[WC] monoclinic Ba2HFI2 [P2_1/m], 2/2 SL (remark: doubtful): electron effective mass = 0.63 mₑ
[PET-OMat-S (machine-learned potential)] cubic Ni3Sb [Pm-3m]: mean atomic volume = 12.9 Å³ per atom [observed: Ni3Sb (Pmmn): volume 13.02 Å³/atom (diffraction)]
[DFT-PBEsol] Ag2In2SeSTe2 [R3m], 2 + 2 superlattice: density of states within about 0.4 eV of the Fermi energy = 0.308 states/eV per atom
[optB86b-vdW] Nb2Co2SiGe [P21/m], 2 + 2 superlattice (remark: doubtful: it includes the strain energy of another functional's geometry): E_f = -0.60 eV/atom
[SG4] orthorhombic MgAsP [C222], 2/2 SL (remark: doubtful): total (electronic + ionic) dielectric constant = 15.0
[B3PW91] α-AgGaO2 [R-3m]: calculated energy band gap = 2.38 eV [observed: band gap 2.38 eV (α, delafossite)]
[HSE12s] orthorhombic Zr2SnPt [Amm2], 1/1 SL: calculated energy band gap = 0.00 eV
[hybrid DFT (HSE06)] orthorhombic CoNiAu2Cu2In2 [Pmmm], 2/2 SL (remark: not the ground state; doubtful: it includes the strain energy of another functional's geometry): E_f = -0.12 eV/atom
[DFT-PBEsol] HfNb2N [P4/nmm]: density of states within about 0.4 eV of the Fermi energy = 0.793 states/eV per atom
[DFT (r2SCAN)] cubic HfPd3 [Pm-3m]: density ρ = 13.10 g/cc, average nearest-neighbor distance ⟨dNN⟩ = 2.815 Å, cell parameter a = 3.981 Å, Hf–neighbour distance averaged over the 12 closest atoms = 2.815 Å
[DFT (r2SCAN)] ScTiAu2 [P2/m], 2 + 2 superlattice: magnetic moment = 0.26 μ_B/atom
[DFT (r2SCAN)] Cu4Sn2BiSb [P-6m2], 1 + 1 superlattice: density ρ = 8.736 g/cc, average nearest-neighbor distance ⟨dNN⟩ = 2.622 Å, cell parameter a = 4.214 Å, c-axis lattice parameter = 10.17 Å, Sb–neighbour distance averaged over the 6 closest atoms = 2.734 Å, Bi–neighbour distance averaged over the 6 closest atoms = 2.772 Å
[LMBJ] hexagonal CsBaSb [P6_3/mmc]: electron effective mass = 0.34 mₑ
[DFT-PBEsol] Pt2InGaSi2 [P21/m], 2 + 2 superlattice: mean atomic volume = 17.6 Å³ per atom
[DFT (r2SCAN)] hexagonal InTe [P6_3/mmc]: density ρ = 6.569 g/cc, average nearest-neighbor distance ⟨dNN⟩ = 3.134 Å, cell parameter a = 4.307 Å, c-axis lattice parameter = 7.627 Å, In–neighbour distance averaged over the 6 closest atoms = 3.134 Å [observed: InTe (tetragonal, I4/mcm): density 6.29 g/cm³]
[mBJ] rhombohedral ScSbIn2O6 [R3], 1/1 SL (remark: doubtful): hole eff. mass (directional harmonic avg.) = 3.193 mₑ
[DFT-PBEsol] trigonal Sr2MnZnO2SeS [P3m1], 1/1 SL: E_f = -1.78 eV/atom
[DFT (r2SCAN)] monoclinic MnGaB [C2/m]: calculated energy band gap = 0.00 eV
[DFT (LDA)] Sn2ZnCdTe4 [P3m1], 2 + 2 superlattice: calculated energy band gap = 0.00 eV
[hybrid DFT (HSE06)] tetragonal Eu2HFCl2 [P-4m2], 1/1 SL: calculated energy band gap = 2.31 eV
[r2SCAN+rVV10] monoclinic Ge4SeSTe2 [Pm], 1/1 SL: median energy of optical transitions = 2.759 eV
[mBJ] NaLiSc2S4 [P3m1], 2 + 2 superlattice: hole eff. mass (directional harmonic avg.) = 0.660 mₑ, median energy of optical transitions = 5.620 eV
[BEEF-vdW] YAgO2 [P63/mmc]: mean atomic volume = 17.1 Å³ per atom
[HISS] VSe2H, atomically thin sheet, bilayer, 180° twist, Se on top of H: calculated energy band gap = 2.05 eV
[r2SCAN-L] rhombohedral Y5P [R-3m]: density of states within about 0.4 eV of the Fermi energy = 1.309 states/eV per atom
[MACE-MPA-0 (machine-learned potential)] tetragonal MnCo3 [P4/mmm]: elastic stiffness constant C44 = 132.9 GPa, maximum phonon frequency at Γ (simulation cell) = 207.8 1/cm, Poisson's ratio (Voigt–Reuss–Hill average) = 0.363
[MACE-MPA-0 (machine-learned potential)] orthorhombic Zr2InAl [Cmmm]: VRH shear modulus G = 49.12 GPa, aggregate Young's modulus Y (VRH) = 126.4 GPa, Poisson's ratio (Voigt–Reuss–Hill average) = 0.286, longitudinal sound speed in the polycrystalline material = 5.033 km s⁻¹, transverse sound velocity vt of the polycrystalline aggregate = 2.754 km s⁻¹, Debye temperature from elastic wave velocities = 332.5 K
[DFT (r2SCAN)] NaCl-type KBr: total (electronic + ionic) dielectric constant = 4.8 [observed: static permittivity 4.9 (B1, 10^2 to 10^10 Hz)]
[optB88-vdW] tetragonal Sr2Au3Al4As [P-4m2] (remark: doubtful: it includes the strain energy of another functional's geometry): E_f = -0.71 eV/atom
[HSE06+BSE] zircon-type GdAsO4 (remark: doubtful): Eb^exc of the direct-exciton ground state = 0.720 eV, lowest dipole-allowed exciton energy = 5.257 eV, index of refraction n at a wavelength of 589 nm accounting for electron-hole attraction = 1.846
[DFT-PBEsol] tetragonal MnCuCo4Sn2 [P4/mmm], 1/1 SL (remark: doubtful): c-axis lattice parameter = 6.775 Å
[hybrid DFT (HSE06)] Mg2Zn2S2SeTe [Pmm2], 1 + 1 superlattice: calculated energy band gap = 2.01 eV